{"formula": "Er2Cu2O5", "sg": "Pna21", "xc": "r2SCAN+U", "remark": "4f levels left out", "computed direct band gap [eV]": 2.09}
{"formula": "HgC4N2H4Br2", "sg": "Imma", "xc": "HSE", "computed direct band gap [eV]": 3.16, "computed band gap including spin-orbit coupling [eV]": 2.99, "computed minimum direct band gap with spin-orbit coupling [eV]": 3.13}
{"formula": "C12H10N4O2", "sg": "P21/c", "xc": "HSE", "computed direct band gap [eV]": 3.88, "computed band gap including spin-orbit coupling [eV]": 3.80}
{"formula": "K2LiLuCl6", "sg": "Fm-3m", "xc": "HSE", "computed direct band gap [eV]": 6.53, "computed band gap including spin-orbit coupling [eV]": 6.44}
{"formula": "Ba2ThHfO6", "sg": "I4/m", "xc": "r²SCAN", "computed direct band gap [eV]": 5.04, "computed band gap including spin-orbit coupling [eV]": 4.45}
{"formula": "Mg2Cr3O8", "sg": "P63mc", "xc": "HSE", "computed direct band gap [eV]": 2.15}
{"formula": "VO2F", "sg": "Cc", "xc": "GW (G₀W₀@r2SCAN)", "computed direct band gap [eV]": 3.25, "VBM quasiparticle weight Z": 0.70, "QP renormalization factor Z_CBM": 0.71}
{"formula": "NaAc(CO3)2", "sg": "Pmc21", "xc": "HSE", "computed direct band gap [eV]": 6.77, "computed band gap including spin-orbit coupling [eV]": 6.71, "computed minimum direct band gap with spin-orbit coupling [eV]": 6.77}
{"formula": "Er3CoGaS7", "sg": "P63", "xc": "HSE", "remark": "4f levels left out", "computed direct band gap [eV]": 1.82}
{"formula": "Gd6RhCl10", "sg": "P-1", "xc": "HSE", "computed direct band gap [eV]": 0.66}
{"formula": "C24H36CoN2O8", "sg": "P1", "xc": "HSE", "computed direct band gap [eV]": 4.89}
{"formula": "K3Zn(NO3)Cl4", "sg": "Pnma", "xc": "HSE", "computed direct band gap [eV]": 5.49, "computed band gap including spin-orbit coupling [eV]": 5.49}
{"formula": "Rb3Ce3PuS8", "sg": "R-3m", "xc": "HSE", "computed direct band gap [eV]": 1.18}
{"formula": "LaPtTe", "sg": "C2/m", "xc": "HSE", "computed direct band gap [eV]": 0.88, "computed band gap including spin-orbit coupling [eV]": 0.07, "computed minimum direct band gap with spin-orbit coupling [eV]": 0.83}
{"formula": "Li2AuNpO6", "sg": "C2/m", "xc": "HSE", "computed direct band gap [eV]": 2.15, "computed band gap including spin-orbit coupling [eV]": 2.05, "computed minimum direct band gap with spin-orbit coupling [eV]": 2.07}
{"formula": "CaRu2O6", "sg": "P-31m", "xc": "GW (G₀W₀@r2SCAN)", "computed direct band gap [eV]": 1.68, "VBM quasiparticle weight Z": 0.68, "QP renormalization factor Z_CBM": 0.67}
{"formula": "C18H15NO2", "sg": "P-1", "xc": "r2SCAN+rVV10", "computed direct band gap [eV]": 3.20}
{"formula": "Sr2BiScO6", "sg": "Fm-3m", "xc": "HSE", "computed direct band gap [eV]": 3.89, "computed band gap including spin-orbit coupling [eV]": 3.89, "computed minimum direct band gap with spin-orbit coupling [eV]": 3.93}
{"formula": "Na8AmSi6O18", "sg": "R-3m", "xc": "HSE", "computed direct band gap [eV]": 2.86}
{"formula": "Ca2SiO4", "sg": "C2", "xc": "HSE", "computed direct band gap [eV]": 5.87, "computed band gap including spin-orbit coupling [eV]": 5.87}
{"formula": "In3GaP4", "sg": "P-43m", "lab value": "In0.75Ga0.25P (P63mc): band gap 1.6 eV (nanostructure, 10 K, photoluminescence assigned to band-to-band emission)", "xc": "HSE", "computed direct band gap [eV]": 1.57, "computed band gap including spin-orbit coupling [eV]": 1.54}
{"formula": "ScWN3", "sg": "P21/m", "xc": "HSE", "computed direct band gap [eV]": 2.10, "computed band gap including spin-orbit coupling [eV]": 2.10, "computed minimum direct band gap with spin-orbit coupling [eV]": 2.10}
{"formula": "C3H7FeN2O2S", "sg": "P-1", "xc": "r2SCAN+rVV10", "computed direct band gap [eV]": 1.86}
{"formula": "Sr4As2Se", "sg": "Fd-3m", "xc": "HSE", "computed direct band gap [eV]": 1.58, "computed band gap including spin-orbit coupling [eV]": 1.52}